r2SCAN+rVV10 run on Ta3Ba2NaO10 in I-4m2, #119 finished: calculated density = 7.08 g cm⁻³, crystal binding energy relative to isolated atoms = 6.88 eV per atom
r2SCAN+rVV10 run on Pb2CaAs2 in R-3m, #166 finished: V/N = 28.4 Å³ per atom
r2SCAN+D4 run on arsenic(III) fluoride in P31c, #159 finished: V/N = 17.7 Å³ per atom
r2SCAN+rVV10 run on InNaK2P2 in Ibam, #72 finished: calculated density = 2.86 g cm⁻³, ΔE vs. competing phases = -54 meV atom⁻¹, crystal binding energy relative to isolated atoms = 2.70 eV per atom; vs experiment: InNaK2P2 (phase not stated): density 2.813 g/cm³ (orthorhombic, X-ray density)
r2SCAN+rVV10 run on potassium triborate in P-42_1m, #113 finished: calculated density = 2.59 g cm⁻³, ΔE vs. competing phases = 42 meV atom⁻¹, crystal binding energy relative to isolated atoms = 6.37 eV per atom
PBE run on Mn2TbGe2 in I4/mmm, #139 (remark: 4f moments left out) finished: net magnetic moment μ = 0.00 μB per atom
r²SCAN run on Ta3IrS6 in P6_322, #182 finished: calculated density = 8.97 g cm⁻³, ΔE vs. competing phases = 53 meV atom⁻¹, crystal binding energy relative to isolated atoms = 5.94 eV per atom, Fermi-level density of states = 0.24 per eV per atom
r2SCAN+rVV10 run on InBiBa2Se5 in Cmc2_1, #36 finished: V/N = 30.4 Å³ per atom; vs experiment: volume 30.29 Å³/atom (293 K, diffraction)
r2SCAN+U run on NiMgSiO4 in Imma, #74 finished: maximum magnetic moment on an individual atom = 1.69 μ_B, saturation magnetization = 0.00 T, energetic preference for ferromagnetism over the lowest-lying alternative ordering = -7 meV per magnetic atom
r²SCAN run on CaCrAs in P4/nmm finished: net magnetic moment μ = 0.00 μB per atom
r2SCAN+rVV10 run on Mn2SrAs2 in P-3m1, #164 finished: E_form = -0.92 eV per atom
r2SCAN+U run on Mn2As2O7 in C2/m finished: computed VBM–CBM gap = 2.20 eV
HSE06 run on TaFeNi2O6 in R3, #146 finished: computed VBM–CBM gap = 3.56 eV
r2SCAN+U+rVV10 run on MoGaO3 in C2/m, #12 finished: V/N = 11.9 Å³ per atom
r²SCAN run on Al2Ga2Ba3O9 in C2, #5 finished: E_form = -2.85 eV per atom
r²SCAN run on Cr3Zr2Si3H in P4/nmm, #129 finished: E_form = -0.50 eV per atom
r2SCAN+rVV10 run on Ag2LiKS2 in P2_1/m, #11 finished: V/N = 21.6 Å³ per atom
r2SCAN+D4 run on La2I2Br in C2/m, #12 finished: E_form = -1.58 eV per atom
r²SCAN run on RhLiGe2O6 in C2/c, #15 finished: E_form = -1.65 eV per atom
r2SCAN+U run on FeMo2O7 in P-1 finished: calculated density = 3.11 g cm⁻³
r2SCAN+rVV10 run on LiHC2O4·H2O in P1 finished: net magnetic moment μ = 0.00 μB per atom
r²SCAN run on CaSiF6 in Fm-3m finished: shear elastic modulus = 29 GPa, Young modulus = 76 GPa
HSE06 run on VScBa2O6 in Cmc2_1, #36 finished: computed VBM–CBM gap = 4.28 eV
r²SCAN run on Fe2YP2 in I4/mmm, #139 finished: shear elastic modulus = 113.1 GPa, Young modulus = 253 GPa